DFT results

Q: What does DFT (LDA) give for Zn$_2$SSe (P3m1)?
A: The calculated minimum direct energy gap is 1.496 eV.

Task: estimate the GLLB-SC result for an atomically thin sheet of Mo$_2$S$_3$Se (+2% biaxial strain in its plane).
Answer: reciprocal of the direction-averaged inverse hole effective mass 2.176 m_e

Q: What does DFT-PBEsol give for rock-salt LaN (Fm-3m)?
A: The atomic volume is 18.1 A^3/atom.
In experiments on it, the volume is 18.50 Å³/atom (diffraction).

Task: estimate the DFT-PBEsol result for W3MoO12 (P4) (+2% uniaxial strain along [001]).
Answer: atomic volume 13.7 A^3/atom

Q: What does revPBE give for AlSi$_2$O$_6$ (C222)?
A: The density of states N(E) averaged over approximately E$_F$ ± 0.2 eV is 0.688 states/eV per atom.

Q: What does PET-MAD-S 1.6 (machine-learned potential) give for NbV$_2$Si$_6$ (niobium vanadium silicide) (C2/m)?
A: The atomic volume is 13.1 A^3/atom.

Q: What does PBE+D3(BJ) give for In2Te3 (R-3m) (at 4.5 GPa)?
A: The a-axis length is 4.183 angstrom, the c-axis length is 27.33 angstrom, the density ρ is 7.367 g/cm^3, the nearest-neighbor distance averaged over all atoms is 2.898 angstrom and the ⟨d⟩ from the In site to its 6 NNs is 2.952 angstrom.
In the lab, In2Te3 (F-43m) at ambient pressure shows a density of 5.8 g/cm³. In the lab, In2Te3 (tetradymite type, R-3m) shows a = 4.27, c = 29.65 Å (high-pressure phase).

Task: estimate the DFT-PBE result for SiGe (I$\bar{4}$m2).
Answer: E$_{form}$ 0.32 eV atom⁻¹

Q: What does PBE+D3(BJ) give for BPO$_4$ (I222) (+3% uniaxial strain along [100], other dimensions held)?
A: The strain energy per atom is 15.43 meV per atom and the uniaxial tensile stress (negative in compression) is 14.46 GPa.

Q: What does SevenNet-0 (machine-learned potential) give for Au$_3$Cu$_3$In$_2$Sn intermetallic (P3m1) (remark: doubtful: it relaxed to a cell whose proportions differ from the given one's by over 8%)?
A: The elastic stiffness coefficient c$_{44}$ is 4.81 GPa.

Task: estimate the rev-vdW-DF2 result for PbBr$_2$ (lead bromide) (Cmce) (+2% biaxial strain in the (001) plane) (remark: without LO-TO splitting).
Answer: maximum zone-center phonon frequency (no LO-TO splitting) 137 1/cm

Q: What does rSCAN give for rutile HfO$_2$ (+1.6% biaxial strain in the (001) plane, other dimensions held)?
A: The reciprocal of the direction-averaged inverse hole effective mass is 2.029 m_e.

Q: What does DFT (r2SCAN) give for B2 CsBr (at 3 GPa)?
A: The calculated band gap is 5.23 eV.
In the lab, CsBr (CsCl type, Pm-3m) at ambient pressure shows a band gap of 7.3 eV (mostly low-temperature values).

Q: What does PW91+U give for Ca$_2$LaFeO$_6$ (calcium lanthanum iron oxide) (R$\bar{3}$) (on the lattice of Sr2LaFeO6)?
A: The net magnetization is 0.30 μB/atom.

Task: estimate the PBE+D3(BJ) result for AlNbP2Cl2 (P2/m).
Answer: calculated band gap 0.00 eV

Q: What does DFT-PBE give for KO$_3$Br (R3m) (+1.6% uniaxial strain along [1-100])?
A: The atomic volume is 18.7 A^3/atom.
In the lab, unstrained KO3Br (R3m) shows a volume of 16.95 Å³/atom (diffraction).

Task: estimate the revPBE result for HfVZr$_2$S$_8$ (hafnium vanadium zirconium sulfide) (C2/m).
Answer: density of states N(E) averaged over approximately E$_F$ ± 0.4 eV 0.309 states/eV per atom, spin polarization near the Fermi level 77.95 % and largest local magnetic moment (spin contribution) 1.013 μB

Task: estimate the r2SCAN+D3(BJ) result for MoTe$_2$ (molybdenum telluride) (P2$_1$/m) (-0.5% uniaxial strain along [010]).
Answer: a-axis length 6.323 angstrom, cell parameter along the b axis 3.477 angstrom, c-axis length 14.07 angstrom, density ρ 7.550 g/cm^3, nearest-neighbor distance averaged over all atoms 2.732 angstrom and shortest Te–X distance (X in the first shell) 2.693 angstrom
In the lab, MoTe2 (1T' monoclinic, P21/m) shows a = 6.32, b = 3.469, c = 13.86 Å (single crystal, 300 K, single-crystal X-ray diffraction, on the paper's own axes). In the lab, unstrained MoTe2 (β, monoclinic, P21/m) shows a density of 7.67 g/cm³.

Task: estimate the DFT-PBEsol result for Ga$_3$GdO$_6$ (gallium gadolinium oxide) (Cm).
Answer: m$_e$* 0.26 m_e

Q: What does PBE+D3(BJ) give for 4H-SnS2 (P63mc)?
A: The B$_0$ is 35 GPa.
In experiments on SnS2 (berndtite, P-3m1), the bulk modulus is 29 GPa (single crystal, linear P-V fit to 5 GPa, static compression).

Task: estimate the DFT-PBE result for HgZn3S4 (P3m1) (+1.5% biaxial strain in the (0001) plane, other dimensions held).
Answer: nearest-neighbor distance averaged over all atoms 2.399 angstrom, shortest Hg–X distance (X in the first shell) 2.557 angstrom and d$_{max}$ from Hg to its first coordination shell 2.572 angstrom

Task: estimate the PBE+D3(BJ) result for PdPbBi intermetallic (I4mm) (+0.5% biaxial strain in the (001) plane).
Answer: a-axis length 3.380 angstrom, c-axis length 12.66 angstrom, density ρ 12.00 g/cm^3, nearest-neighbor distance averaged over all atoms 2.951 angstrom, shortest Bi–X distance (X in the first shell) 2.921 angstrom and d$_{max}$ from Bi to its first coordination shell 2.921 angstrom

Q: What does DFT (LDA) give for PbCdTe$_2$ (lead cadmium telluride) (R3m)?
A: The reciprocal of the direction-averaged inverse hole effective mass is 0.418 m_e.

Q: What does rev-vdW-DF2 give for ZnSnO$_2$ (zinc tin oxide) (Pmm2)?
A: The E$_{form}$ is -1.28 eV atom⁻¹.